Simulation summary

| crystal | space group | system | functional | remark | result | experiment |
|---|---|---|---|---|---|---|
| orthorhombic V₃In | Cmcm, No. 63 | - | PBEsol | - | theoretical E_gap 0.0 eV | V3In (phase not stated): band gap 0 eV (a metal, no gap) |
| monoclinic AgAuCl₄ | C2/m, No. 12 | - | r2SCAN+D3(BJ) | doubtful | effective mass of electrons 2.07 m_e | - |
| hexagonal FeMg₆Ge₂ | P6̄2m, No. 189 | -4.5% equibiaxial strain in (112̄0) | HSE03 | - | N(E) within ~0.2 eV of EF 0.280 states/eV per atom; spin polarisation of the electronic states near the Fermi level -18.30 %; maximum atom-resolved spin moment 3.043 μ_B | - |
| monoclinic Bi₂GaSbTe₆ | Pm, No. 6 | - | LDA | doubtful: it includes the strain energy of another functional's geometry | formation energy from the elements -0.1 eV atom⁻¹ | - |
| cubic NiFe | Pm3̄m, No. 221 | - | optB86b-vdW | - | net magnetic moment μ 1.7 Bohr magnetons per atom | Fe0.5Ni0.5 (alloy, Fm-3m): saturation moment per atom 1.69 μB (experimental value quoted from Swartzendruber et al.) |
| monoclinic Pb₂SnZnS₄ | Pm, No. 6 | - | TASK | - | optical absorption threshold at 10 per micron 3.199 eV; reflectivity R(λ = 589 nm) 19.55 %; real part of the complex refractive index at 589 nm 2.586; extinction coefficient κ (λ = 589 nm) 0.000; real part of the complex refractive index at 193 nm 1.902; extinction coefficient κ (λ = 193 nm) 2.080 | - |
| beta-CuCNS | R3m, No. 160 | -2% equibiaxial strain in (101̄0) | HSEsol | - | theoretical minimum direct band gap 3.291 eV | CuCNS (rhombohedral beta-CuCNS, R3m): smallest direct gap 3.84 eV (film, UV-vis absorption) |
| monoclinic HfTiAu₂ | C2/m, No. 12 | +3.6% [100] uniaxial strain, lateral dimensions fixed | PBEsol | doubtful: it relaxed to a cell whose proportions differ from the given one's by over 8% | net magnetic moment μ 0.3 Bohr magnetons per atom | - |
| tetragonal Rb₂CoF₄ | I4/mmm, No. 139 | uniaxially strained by +2% along [110] | r2SCAN | - | lattice parameter a 4.160 Å; c-axis lattice parameter 13.56 Å; ρ 4.330 g/cm³; average nearest-neighbour interatomic distance 2.255 Å; shortest Rb–X distance (X in the first shell) 2.819 Å; longest Rb–X distance (X = first-shell neighbor) 2.979 Å | unstrained Rb2CoF4 (K2NiF4 type, I4/mmm): a = 4.135, c = 13.67 Å |
| BaAg2AlS4 | I-42m | - | HSE06 | - | volume per atom 23 Å^3/atom | - |
| cubic Laves phase ZrNi₂ | - | - | MS2 | - | theoretical E_gap 0.0 eV | - |
| monoclinic La₃Au₂Pb₄ | C2/m, No. 12 | - | r2SCAN | - | bulk modulus 55 GPa | - |